Computed values

compound & space group & case & measured & method & V/N [Å3/atom] \\
\hline
ordered Ga0.25Al0.75As & P-43m & +3% biaxial strain in the (001) plane & - & GFN1-xTB (tight binding) & 22.7 \\
In3AlPAs3 & Cm & - & - & DFT (PBEsol) & 20.9 \\
Cd4RbP2Sb & R-3m & - & - & rev-vdW-DF2 & 28.2 \\
L12 Cu3Al & Pm-3m & at 3 GPa & - & DFT (PBEsol) & 11.8 \\
FeSb2 & Pnnm & - & volume = 20.32 Å³/atom (diffraction) & r2SCAN meta-GGA & 19.8 \\
Hg3BeTeS3 & R3m & -2.4% uniaxial strain along [1-100] & - & r2SCAN meta-GGA & 24.6 \\
BiO2 & C2/c & +3% uniaxial strain along [001] & unstrained BiO2 (C2/c): volume = 13.98 Å³/atom (diffraction) & r2SCAN meta-GGA & 14.6 \\
Ca6Se3O2 & C2/m & +1% biaxial strain in the (001) plane & - & r2SCAN meta-GGA & 23.0 \\
Rh3Si2 & C2/m & - & - & r2SCAN meta-GGA & 13.8 \\
Bi2Au3La3SbH3 & R3 & - & - & vdW-DF2 & 24.6 \\
GaPd8 & I4/mmm & - & - & PET-MAD-S 1.6 (machine-learned potential) & 14.8 \\
Kr & Pm-3n & at 6 GPa & - & r2SCAN+D3(BJ) & 30.9 \\
Ga2CoSe4 & I-42m & -1.5% biaxial strain in the (001) plane & - & PET-OMat-S+D3(BJ) (machine-learned potential) & 23.0 \\
In4AsPSb2 & I-4 & -1% uniaxial strain along [001] & - & DFT-LDA & 29.6 \\
InFe2Y3 & P4/mmm & - & - & DFT (PBEsol) & 21.1 \\
Pb5C2Ge3 & R3m & at 4 GPa & - & HSE06 hybrid DFT & 24.6 \\
LiHTe & P21/m & - & - & DFT (PBEsol) & 18.8 \\
ordered Sc0.75In0.25N & Cmmm & - & - & PET-MAD-S 1.6 (machine-learned potential) & 11.7 \\
Pd4Nb & I4/m & -0.5% biaxial strain in the (001) plane & - & DFT (PBEsol) & 14.9 \\
MoWSnS6 & Cm & -1% uniaxial strain along [010] & - & MACE-MPA-0+D3(BJ) (machine-learned potential) & 19.5 \\
SnMgO3 & Cmcm & - & - & PET-OMAD-S (machine-learned potential) & 10.9 \\
zincblende HgTe & - & -1.2% biaxial strain in the (001) plane & unstrained HgTe (F-43m): volume = 34.01 Å³/atom (diffraction) & r2SCAN meta-GGA & 35.3 \\
NbCd2Ag & P4/mmm & - & - & DFT (PBEsol) & 18.1 \\
Ag2SiSe3 & Imm2 & - & - & SevenNet-l3i5 (machine-learned potential) & 25.5 \\
In2O3 & P63/mmc & at 6 GPa & In2O3 (R-3c) at ambient pressure: volume = 12.61 Å³/atom (diffraction) & DFT (PBEsol) & 13.0 \\
AlInLi2S4 & I-4 & - & - & r2SCAN+D3(BJ) & 20.8 \\
Re3WS6Te2 & P3m1 & - & - & r2SCAN+rVV10 & 19.8 \\
PdTiGe & P-62m & - & volume = 15.52 Å³/atom (293 K, diffraction) & DFT-LDA & 15.0 \\
ordered Hf0.5Ti0.5Al3 & P-6m2 & - & - & r2SCAN meta-GGA & 16.3 \\
TiNbSi & I4/mmm & - & - & r2SCAN+SOC & 15.7 \\
AlSc6N7 & Immm & +1.6% biaxial strain in the (001) plane & - & HSE12s & 11.1 \\
Pb2Fe & Fmmm & - & - & BLYP & 25.0 \\